r2SCAN run on B4P2AsSb (space group Pmm2, #25), ε_[001] = +2%, uniaxial finished: frequency of the lowest Γ-point optical mode (negative values denote imaginary frequencies) = 139.8 cm^-1
PBEsol run on NaBiTi2O6 (NBT) (space group C2/m, #12) finished: frequency of the lowest Γ-point optical mode (negative values denote imaginary frequencies) = -31.80 cm^-1, direction-averaged optical dielectric constant = 4.633, static refractive index n(0) averaged over directions = 2.152; vs measured: NaBiTi2O6 (alloy, R3c): refractive index 2.321 (film, transmission fringes)
PBEsol run on tetragonal lead titanium oxide, (100)-plane biaxial strain: +1.2% finished: frequency of the lowest Γ-point optical mode (negative values denote imaginary frequencies) = 87.11 cm^-1, direction-averaged optical dielectric constant = 7.056, static refractive index n(0) averaged over directions = 2.656; vs measured: unstrained PbTiO3 (P4mm): electronic permittivity 6.25; unstrained PbTiO3 (tetragonal, P4mm): refractive index 2.75 (at 589 nm)
PET-MAD-S 1.6 (machine-learned potential) run on Na6CS (space group Pmmm) finished: frequency of the lowest Γ-point optical mode (negative values denote imaginary frequencies) = -72.28 cm^-1